{"compound": "TaW3B4 (11-1) surface", "space_group": "Pm", "method": "DFT (r2SCAN)", "surface energy per unit area [J m⁻²]": 2.82}
{"compound": "Mg3NF3", "space_group": "Pm-3m", "system": "H interstitial (H_i)", "method": "r2SCAN, against HSE06's band edges", "position of the defect's donor level below E_CBM [eV]": 1.65, "distance of the deepest charge transition level from the closer band edge [eV]": 1.65, "energy of the defect's acceptor level (E_VBM = 0) [eV]": 3.70, "formation energy of interstitial H⁺ with the Fermi level at the valence band maximum [eV]": -1.11}
{"compound": "Ca3MoO6", "space_group": "P21/c", "method": "DD-r2SCANH with spin-orbit coupling", "offset of the lowest direct gap above the band gap computed with DD-r²SCANH [eV]": 0.19}
{"compound": "CsHf3Sn2Bi3", "space_group": "P6/mmm", "method": "r2SCAN+rVV10", "mean atomic volume [Å³/atom]": 30.2}
{"compound": "AcNiBi2", "space_group": "P4/nmm", "method": "DFT (PBEsol)", "mean atomic volume [Å³/atom]": 27.1}
{"compound": "PdV2F12", "space_group": "P-1", "method": "r2SCAN+U+rVV10", "total magnetic moment per atom [Bohr magnetons per atom]": 0.00}
{"compound": "HfZrO4 (101) surface", "space_group": "P-4m2", "method": "DFT (r2SCAN)", "surface energy per unit area [J m⁻²]": 1.29}
{"compound": "Sn4NbO6", "space_group": "P21212", "method": "DFT (r2SCAN)", "shear modulus μ [GPa]": 14, "Young's modulus [GPa]": 37}
{"compound": "HfGeSe4", "space_group": "P21/c", "system": "(012) surface", "method": "r2SCAN+rVV10", "surface energy per unit area [J m⁻²]": 0.38}
{"compound": "Ba2PbCeO6", "space_group": "P21/c", "method": "DFT (r2SCAN)", "total magnetic moment per atom [Bohr magnetons per atom]": 0.00}
{"compound": "Zn24Be7SnTe32", "space_group": "P-43m", "method": "HSEsol", "total magnetic moment per atom [Bohr magnetons per atom]": 0.00}
{"compound": "Te2Se", "space_group": "P63mc", "system": "H interstitial (H_i)", "method": "r2SCAN+rVV10, against HSE06's band edges", "distance of the deepest charge transition level from the closer band edge [eV]": 0.03, "position of the defect's donor level below E_CBM [eV]": 0.03, "energy of the defect's acceptor level (E_VBM = 0) [eV]": 0.78, "formation energy of interstitial H⁺ with the Fermi level at the valence band maximum [eV]": 0.71}
{"compound": "Sc3Pb2N2", "space_group": "R-3m", "method": "DFT (r2SCAN)", "mean atomic volume [Å³/atom]": 18.7}
{"compound": "NaCoTiO4 (201) surface", "space_group": "Pmmn", "system": "no spin", "method": "DFT (r2SCAN)", "surface energy per unit area [J m⁻²]": 1.06}
{"compound": "kagome-staircase Co3V2O8", "method": "r2SCAN+U", "mean atomic volume [Å³/atom]": 11.1, "expt.": "volume = 11.07 Å³/atom (diffraction)"}
{"compound": "ThMn12-type YFe12", "space_group": "I4/mmm", "method": "DFT (r2SCAN)", "largest atom-resolved magnetic moment [μB]": 2.88, "saturation magnetic polarisation Js [T]": 2.07, "magnitude of the spin polarization at the Fermi level [%]": 57, "ferromagnetic stabilization energy relative to the lowest competing magnetic order [meV per magnetic atom]": 192}